Calculations on c-BAs (under uniaxial strain of +1.5% in the [001] direction) with PBEsol+D3 (remark: without LO-TO splitting) yield an ω_max(Γ) of 692 cm^-1. Measurements on unstrained BAs (zinc blende, F-43m) find a highest zone-centre phonon of 698 cm⁻¹ (single crystal, 294 K, Raman spectroscopy).
With EAM (force field), we obtain for ZrNi6Al [P4/mmm] (at 16 GPa) (remark: without LO-TO splitting) an ω_max(Γ) of 382 cm^-1.
With DFT-PBEsol, we obtain for ZnPb2SSe2 [Imm2] (remark: without LO-TO splitting) an ω_max(Γ) of 198 cm^-1.
Calculations on L12 TiIr3 [Pm-3m] (+1% biaxial strain in the (111) plane) with DFT-HSE06 (remark: without LO-TO splitting) yield an ω_max(Γ) of 205 cm^-1.
Calculations on Cr3Ge [Pm-3n] (-3% biaxial strain in the (111) plane) with CHGNet 0.3.0 (machine-learned potential) (remark: without LO-TO splitting) yield an ω_max(Γ) of 205 cm^-1.
With MACE-MPA-0 (machine-learned potential), we obtain for PdAuNiSn2 [P3m1] (+1% biaxial strain in the (10-10) plane, other dimensions held) (remark: without LO-TO splitting) an ω_max(Γ) of 186 cm^-1.
With r²SCAN+D3(BJ), we obtain for SnHf2Se4Te2 [P3m1] (remark: without LO-TO splitting) an ω_max(Γ) of 231 cm^-1.
Calculations on CuZrHf2N [P4/mmm] with DFT-PBEsol (remark: without LO-TO splitting) yield an ω_max(Γ) of 635 cm^-1.
Calculations on half-Heusler IrTiAs [F-43m] with DFT (LDA) (remark: without LO-TO splitting) yield an ω_max(Γ) of 260 cm^-1.
Calculations on Sn3SiGe4 [Cm] (under 1 GPa pressure) with PET-OMAD-S (machine-learned potential) (remark: without LO-TO splitting) yield an ω_max(Γ) of 334 cm^-1.
With DFT-r2SCAN, we obtain for Ga2In3As5 [R3m] ((0001) in-plane biaxial strain of +1.5%) (remark: without LO-TO splitting) an ω_max(Γ) of 259 cm^-1. In experiments on unstrained In0.6Ga0.4As (alloy, F-43m), the highest zone-centre phonon is 255 cm⁻¹ (far-infrared reflectivity).
With DFT-r2SCAN, we obtain for Rb3TeF [Pm-3m] ((001) in-plane biaxial strain of +2%) (remark: without LO-TO splitting) an ω_max(Γ) of 201 cm^-1.
With DFT-PBEsol, we obtain for GaPd2Sc [P4/mmm] (remark: without LO-TO splitting) an ω_max(Γ) of 267 cm^-1.
Calculations on GaInNa2Se4 [I-4] (under 0.5 GPa pressure) with PET-OMat-S (machine-learned potential) (remark: without LO-TO splitting) yield an ω_max(Γ) of 237 cm^-1.
Calculations on Cs3K2AgSb2 [R-3m] (-3% biaxial strain in the (0001) plane) with DFT-PBEsol (remark: without LO-TO splitting) yield an ω_max(Γ) of 180 cm^-1.
With DFT-r2SCAN, we obtain for InZnNO [Pmc21] (remark: without LO-TO splitting) an ω_max(Γ) of 579 cm^-1.
Calculations on CaBi2O4 [R-3m] (on the lattice of SrBi2O4) with r²SCAN+rVV10 (remark: without LO-TO splitting) yield an ω_max(Γ) of 695 cm^-1.
With DFT-PBEsol, we obtain for CoN [F-43m] (under 3 GPa pressure) (remark: without LO-TO splitting) an ω_max(Γ) of 653 cm^-1.
With DFT-r2SCAN, we obtain for ScSbSe3 [P21/m] (remark: without LO-TO splitting) an ω_max(Γ) of 283 cm^-1.
Calculations on In3AsS3 [Cm] (under uniaxial strain of +3% in the [001] direction) with DFT-HSE06 (remark: without LO-TO splitting) yield an ω_max(Γ) of 350 cm^-1.
With DFT-PBEsol, we obtain for Y2O2Te [I4/mmm] (under 5 GPa pressure) (remark: without LO-TO splitting) an ω_max(Γ) of 544 cm^-1.
With HSEsol, we obtain for AlIrRhTa [Pmmm] (remark: without LO-TO splitting) an ω_max(Γ) of 330 cm^-1.
With DFT-PBEsol, we obtain for AgCsAsCl6 [C2] (remark: without LO-TO splitting) an ω_max(Γ) of 286 cm^-1.
Calculations on HfGe2 [Cmcm] (-0.75% biaxial strain in the (001) plane) with DFT-r2SCAN (remark: without LO-TO splitting) yield an ω_max(Γ) of 240 cm^-1.
Calculations on W6B3C [Amm2] with DFT-HSE06 (remark: without LO-TO splitting) yield an ω_max(Γ) of 599 cm^-1.
Calculations on InCdRh2 [P4/mmm] with DFT-PBEsol (remark: without LO-TO splitting) yield an ω_max(Γ) of 196 cm^-1.
With DFT-PBEsol, we obtain for HfYB4 [P6/mmm] (remark: without LO-TO splitting) an ω_max(Γ) of 771 cm^-1.
Calculations on HfZr2N3 [Immm] with MACE-MPA-0 (machine-learned potential) (remark: without LO-TO splitting) yield an ω_max(Γ) of 483 cm^-1.
With AM05, we obtain for Cu2LiSi [Fm-3m] (remark: without LO-TO splitting) an ω_max(Γ) of 453 cm^-1.
Calculations on TiV2Ga3 [Cmmm] (-2.4% uniaxial strain along [010]) with DFT-PBEsol (remark: without LO-TO splitting) yield an ω_max(Γ) of 312 cm^-1.
With DFT-r2SCAN, we obtain for FrKI2 [R-3m] (remark: without LO-TO splitting) an ω_max(Γ) of 104 cm^-1.
Calculations on B19 AuTi with DFT-HSE06 (remark: without LO-TO splitting) yield an ω_max(Γ) of 227 cm^-1.